First-principles data

Calculations on Ti₂Gd₂O₇ (space group Cmc2₁) with DFT (r2SCAN) yield an E_VBM − E_VBM(opposite spin) of 0.18 eV and an absolute difference between majority- and minority-spin CBM energies of 0.03 eV.

Calculations on K₂C₄O₂S₂·2H₂O (space group P2₁/c) with r2SCAN+rVV10 yield a number of 3p electrons per potassium atom in filled states of 6.0, an occupied K 3p band center relative to the valence band maximum of -12.51 eV, a number of 1s electrons per hydrogen atom in filled states of 0.4, an occupied H 1s band center relative to the valence band maximum of -7.98 eV, a number of 2p electrons per carbon atom in filled states of 2.3 and an occupied C 2p band center relative to the valence band maximum of -5.67 eV.

Calculations on Tl2SbF5 (space group Cmcm) with r2SCAN+rVV10 yield a distance to the convex hull of 0.0 meV/atom, a cohesive energy of 3.76 eV/atom, a crystallographic density Dx of 7.26 g/cm3 and an energy of formation including the spin-orbit interaction of -2.210 eV/atom.

Calculations on NpK₃Rb₂O₆ (space group C2/m) with r2SCAN shifted to the HSE06 gap with spin–orbit coupling yield a 589 nm refractive index along an indicatrix axis inclined at 18° to a of 1.81, a real part of the refractive index for E ∥ b at 589 nm of 1.82 and a refractive index at 40° from [001] at a wavelength of 589 nm of 1.83.

Calculations on PtMnCuO₆ (space group C2/c) with r2SCAN+U yield a mean net atomic charge of Cu from Bader analysis of 1.37 e, a mean net atomic charge of Mn from Bader analysis of 2.02 e, a mean net atomic charge of Pt from Bader analysis of 1.87 e and a mean net atomic charge of O from Bader analysis of -0.88 e.

Calculations on Mn₂Sb₃O₅I₃ (space group P1̄) with r2SCAN+U+rVV10 yield a single-crystal elastic constant C24 of 2.2 GPa, a single-crystal elastic constant C25 of 0.1 GPa, a single-crystal elastic constant C26 of 0.5 GPa, a single-crystal elastic constant C34 of 5.7 GPa, a single-crystal elastic constant C35 of -3.6 GPa and a single-crystal elastic constant C36 of 3.5 GPa.

With DFT (r2SCAN), we obtain for CuFe₂Ge₂ (space group Pmma) (remark: metallic, and in good metals electrons carry most of the heat) a B/G ratio of 1.65, a longitudinal wave speed cL of 5.22 km/s, a transverse speed of sound of 3.02 km/s, an average sound velocity of 3.35 km/s, a ΘD of 419 K and a κph,min of 1.1 W/(m·K). Experimentally, CuFe2Ge2 (Pmma) has a Debye temperature of 385 K (orthorhombic Pmma, ceramic, calorimetric, low-temperature specific heat).

Calculations on Ti3PdN (space group Pm-3m) with DFT (r2SCAN) yield a reflectance at 450 nm of 46 %, a reflectance at 550 nm of 56 %, a reflectance at 633 nm of 54 % and a reflectance at 650 nm of 57 %.

With DFT (r2SCAN), we obtain for Al₂Hf₂Sc (space group P4/mbm) a product of resistivity and electron mean free path along the least favourable axis of 24.0 ×10⁻¹⁶ Ω m² and a charge-current spin polarization Pj of 12 %.

With r2SCAN+U, we obtain for Rb3UF8 (space group I4/mmm) a mean net atomic charge of Rb from Bader analysis of 0.92 e, a mean net atomic charge of U from Bader analysis of 3.20 e and a mean net atomic charge of F from Bader analysis of -0.74 e.

With DFT (r2SCAN), we obtain for CuMg₂Sc (space group I4/mmm) an unscreened Drude ħω_p of 4.74 eV, an unscreened plasma energy (minimum over polarisation directions) of 4.64 eV, a ħω of the lowest plasmon of 12.12 eV, a −ε1/ε2 at 633 nm of 0.63, a solar energy absorption of an opaque layer of 34 % and a luminous transmittance of a 10 nm thick film of 35 %.

With r2SCAN+rVV10, we obtain for Y2ScZrSb4 (space group P2/m) a volume-normalized absorption cross section of a small nanosphere in water (400–700 nm) of 13 μm²/μm³ and a volume-normalized absorption cross section of a small nanosphere in water (700–1350 nm) of 6.2 μm²/μm³.